Calculated properties

With LDA, we obtain for TiS2 (P-3m1) ((0001) in-plane biaxial strain of +1.5%) an atomic volume of 18 Å³ per atom. In experiments on unstrained TiS2 (P-3m1), the volume is 19.14 Å³/atom (diffraction).
Calculations on NiPtGeSi (P4mm) with GGA-PBE yield an atomic volume of 14 Å³ per atom.
With GGA-PBE, we obtain for GeSiO4 (P2_1) an atomic volume of 15 Å³ per atom.
With AM05, we obtain for Al3P2As (Imm2) (-1% axial strain in the [001] direction) an atomic volume of 21 Å³ per atom.
Calculations on AlCuO2 (P3m1) with MACE-MPA-0 (machine-learned potential) yield an atomic volume of 12 Å³ per atom. Experimentally, AlCuO2 (R-3m) has a volume of 10.04 Å³/atom (diffraction).
With GGA-PBEsol, we obtain for SnHfO4 (Cmmm) (+2.4% axial strain in the [001] direction) an atomic volume of 12 Å³ per atom.
Calculations on Zn7HgTe8 (Pm) with SevenNet-0 (machine-learned potential) yield an atomic volume of 30 Å³ per atom.
With PET-OMAD-S (machine-learned potential), we obtain for NiAs-type TiTe an atomic volume of 20 Å³ per atom. As measured, it has a volume of 20.34 Å³/atom (diffraction).
Calculations on GaAgCaSb2 (P3m1) ((0001) in-plane biaxial strain of +1%) with MACE-MPA-0 (machine-learned potential) yield an atomic volume of 28 Å³ per atom.
Calculations on WNbGeSi3 (Amm2) with r²SCAN yield an atomic volume of 14 Å³ per atom.
Calculations on AlP (R-3m) with GGA-PBEsol yield an atomic volume of 21 Å³ per atom.
With CHGNet 0.3.0 (machine-learned potential), we obtain for CrInSrO4 (I4mm) (remark: not the ground state) an atomic volume of 13 Å³ per atom.
Calculations on FeNi3 (C2/m) with GGA-PBE yield an atomic volume of 11 Å³ per atom. Experiment gives FeNi3 (Pm-3m) a volume of 11.14 Å³/atom (diffraction).
With GGA-PBEsol, we obtain for 6H-SiC (P63mc) (started as P63mc) an atomic volume of 10 Å³ per atom. When SiC (P63mc) is measured, the volume is 10.36 Å³/atom (6-layer polytype, diffraction).
With GGA-PBEsol, we obtain for Nb4TaHfN6 (Pm) (-2.4% axial strain in the [010] direction) (remark: doubtful: it relaxed to a cell whose proportions differ from the given one's by over 8%) an atomic volume of 10 Å³ per atom.
Calculations on Ge3Si (P3m1) (-1.2% biaxial strain in the (0001) plane) with GGA-PBEsol yield an atomic volume of 22 Å³ per atom.
With LDA, we obtain for CaGe2 (P-3m1) an atomic volume of 22 Å³ per atom.
Calculations on CdZnS2 (P63mc) (P3m1 order with 50% unlike pairs) with Stillinger-Weber (force field) yield an atomic volume of 22 Å³ per atom.
Calculations on Zn3CdO4 (Pm) ((001) in-plane biaxial strain of +1.5%) with BLYP yield an atomic volume of 14 Å³ per atom.
With MACE-MPA-0 (machine-learned potential), we obtain for Sn7Ge (Cm) an atomic volume of 34 Å³ per atom.
Calculations on CsCl-type InPd with WC yield an atomic volume of 17 Å³ per atom.
Calculations on α-cristobalite SiO2 (P41212) with BKS (force field) yield an atomic volume of 13 Å³ per atom. In experiments on SiO2 (P41212), the volume is 14.27 Å³/atom (diffraction).
Calculations on CaGaN (P4/nmm) (-0.8% biaxial strain in the (001) plane) with LDA yield an atomic volume of 15 Å³ per atom. Experimentally, unstrained CaGaN (P4/nmm) has a volume of 16.05 Å³/atom (diffraction).
With GGA-PBEsol, we obtain for SnGaMn6 (P-6m2) (+0.8% axial strain in the [0001] direction) an atomic volume of 12 Å³ per atom.
Calculations on Ge5Si3 (Cm) ((001) in-plane biaxial strain of +3%) with optB88-vdW yield an atomic volume of 24 Å³ per atom.
With r2SCAN+rVV10, we obtain for AuS2 (Fmmm) an atomic volume of 22 Å³ per atom.
Calculations on CuNaO (I4/mmm) with CHGNet 0.3.0+D3(BJ) (machine-learned potential) yield an atomic volume of 15 Å³ per atom. Measurements on it find a volume of 15.27 Å³/atom (diffraction).
Calculations on Ti2SiGe (Pmmm) (at 10 GPa) with LDA yield an atomic volume of 14 Å³ per atom.
Calculations on Pb3Ge13 (P3m1) with GGA-PBE yield an atomic volume of 27 Å³ per atom.
Calculations on SiGe (P6_3mc) ((11-20) in-plane biaxial strain of -1.5%) with SCAN yield an atomic volume of 21 Å³ per atom.
Calculations on rock-salt GeS with SCAN yield an atomic volume of 19 Å³ per atom. In the lab, GeS (Pnma) shows a volume of 20.48 Å³/atom (diffraction).
With LDA, we obtain for PtS2 (P-3m1) an atomic volume of 17 Å³ per atom. Experimentally, it has a volume of 18.26 Å³/atom (diffraction).